DFT (PBEsol) run on Ga7P5Sb2 in R3m, -1.5% biaxial strain in the (10-10) plane finished: mean atomic volume = 21.9 Å³ per atom
HSE06+D3 run on CS2 in Cmce, #64 finished: unit-cell edge length a = 6.636 Å, b = 5.610 Å, unit-cell edge length c = 9.511 Å, ρ_calc = 1.428 g/cm3, ⟨dNN⟩ = 1.542 Å, smallest first-neighbour distance of sulfur = 1.542 Å; vs observed: a = 6.344, b = 5.524, c = 8.997 Å (single crystal, 143 K, single-crystal X-ray diffraction, on the paper's own axes), density 1.554 g/cm³
MACE-MPA-0 (machine-learned potential) run on BiCd2SbO6 in R-3, #148 finished: incompressibility = 116 GPa
r²SCAN+D3(BJ) run on C22H14N2O2S in C2/c (remark: doubtful) finished: directional harmonic mean hole mass ⟨1/mh*⟩⁻¹ = 7.445 m_0
WC run on Heusler FeCo2Si finished: net spin moment = 1.30 Bohr magnetons per atom; vs observed: saturation moment per atom 1.48 μB (1.8 K, SQUID magnetometry)
hybrid DFT (HSE06) run on La2Zr2O7 in Fd-3m finished: calculated Eg (direct) = 5.663 eV
DFT (r2SCAN) run on InKF3 in R-3, #148 finished: ρ_calc = 3.793 g/cm3, ⟨dNN⟩ = 2.255 Å, unit-cell edge length a = 6.536 Å, unit-cell edge length c = 14.98 Å, mean first-shell distance ⟨R⟩ for the F site = 2.093 Å
DFT (r2SCAN) run on Al5NiCo2Ir2 in C2/m, #12 (remark: doubtful: it includes the strain energy of another functional's geometry) finished: E_f = -0.79 eV/atom
DFT (r2SCAN) run on MoTiTa2Si4 in Pmm2, #25, ε_[010] = -0.5%, uniaxial finished: mean atomic volume = 15.3 Å³ per atom
MACE-MPA-0 (machine-learned potential) run on Al4GaPAs4 in R3m, #160 finished: elastic tensor component C44 = 32.10 GPa, ν_VRH = 0.307, Vickers hardness predicted by an empirical model = 5.533 GPa, longitudinal sound speed in the polycrystalline material = 5.972 km s⁻¹, transverse sound velocity vt of the polycrystalline aggregate = 3.149 km s⁻¹, Debye temperature (elastic) = 369.4 K
DFT (PBEsol) run on AlZr3S in Cmcm, #63 (remark: without LO-TO splitting) finished: highest phonon wavenumber at q = 0 (without LO–TO splitting) = 451 cm^-1
PET-OMat-S (machine-learned potential) run on In3P2As in I4/mmm, #139 (remark: without LO-TO splitting) finished: highest phonon wavenumber at q = 0 (without LO–TO splitting) = 210 cm^-1
DFT (PBEsol) run on Ni2GeS4 in Fd-3m, #227 finished: incompressibility = 100 GPa
MEAM (force field) run on Ni8CoFe3 in Cmmm, #65, +1.5% (001) biaxial strain, out-of-plane dimension fixed finished: strain energy = 6.504 meV per atom, direction-averaged in-plane stress σip (positive for tension) = 5.950 GPa
PET-MAD-S 1.6 (machine-learned potential) run on Ag2Cs4PAs in Amm2, #38, under biaxial strain of +1.6% in the (100) plane finished: mean atomic volume = 36.6 Å³ per atom
DFT (r2SCAN) run on CdSnAsP in C2 finished: unit-cell edge length a = 8.390 Å, b = 12.21 Å, unit-cell edge length c = 5.930 Å, ρ_calc = 5.209 g/cm3, ⟨dNN⟩ = 2.572 Å
DFT (PBEsol) run on GaCo3 in Immm, #71 finished: net spin moment = 1.09 Bohr magnetons per atom
hybrid DFT (HSE06) run on Hf2SiNi4Ge4 in Immm, #71 finished: calculated band gap = 0.00 eV
HSE06+D3(BJ) run on TiTaS2Se2 in C2/m finished: density of electronic states g(E) within roughly 0.2 eV on either side of the Fermi level = 0.272 states/eV per atom
PET-MAD-S 1.6 (machine-learned potential) run on Zr2HfS2Te3Se in P1, #1 (remark: doubtful: it includes the strain energy of another functional's geometry) finished: energy difference ΔE with respect to the Cm arrangement having 44% dissimilar-atom pairs = -2.717 meV per atom
hybrid DFT (HSE06) run on InTaF3 in Pm-3m, #221 (remark: doubtful: a missing or small moment may come from starting with too little spin, or none) finished: calculated band gap = 0.00 eV
r²SCAN+rVV10 run on Pd6SiC2 in P-6, #174 finished: density of electronic states g(E) within roughly 0.2 eV on either side of the Fermi level = 0.292 states/eV per atom
DFT (PBEsol) run on Na2AuGaF6 in C2/m, -1% biaxial strain in the (100) plane finished: strain energy = 0.736 meV per atom, direction-averaged in-plane stress σip (positive for tension) = -0.481 GPa
M06-2X run on CaNiF6 in R-3, +3.6% biaxial strain in the (11-20) plane finished: strong-absorption onset (α = 10 μm⁻¹) = 8.578 eV, reflectance (589 nm) = 3.849 %, real refractive index (589 nm) = 1.488, optical extinction coefficient at a wavelength of 589 nm = 0.000, real refractive index (193 nm) = 1.619, optical extinction coefficient at a wavelength of 193 nm = 0.000
PET-OMat-S (machine-learned potential) run on Mg2HfZrRh2Ga2 in P-4m2 finished: mean atomic volume = 17.4 Å³ per atom
DFT (r2SCAN) run on ilmenite-type MgGeO3 in R-3, #148, ε_[1-100] = -1%, uniaxial (remark: doubtful) finished: directional harmonic mean hole mass ⟨1/mh*⟩⁻¹ = 1.664 m_0
PET-OMat-S (machine-learned potential) run on Al4InNAs4 in R3m, #160 finished: E_f = -0.32 eV/atom
PET-OMat-S (machine-learned potential) run on SnNiAu2 in P4/nmm, #129 finished: elastic tensor component C44 = 4.10 GPa, ν_VRH = 0.456, longitudinal sound speed in the polycrystalline material = 2.989 km s⁻¹, transverse sound velocity vt of the polycrystalline aggregate = 0.852 km s⁻¹, Debye temperature (elastic) = 112.0 K
WC run on IrPdCoFe3 in P3m1, #156 finished: net spin moment = 1.65 Bohr magnetons per atom
r²SCAN+D3(BJ) run on C12H4N4S3 in Pna2_1, #33, at a pressure of 1.5 GPa (remark: without LO-TO splitting) finished: highest phonon wavenumber at q = 0 (without LO–TO splitting) = 3238 cm^-1
SevenNet-0 (machine-learned potential) run on AlInCdSe4 in I-4, #82 finished: mean atomic volume = 29.0 Å³ per atom
PBEsol+SOC run on Ti2Sc4N in I4/mmm, #139 finished: net spin moment = 0.57 Bohr magnetons per atom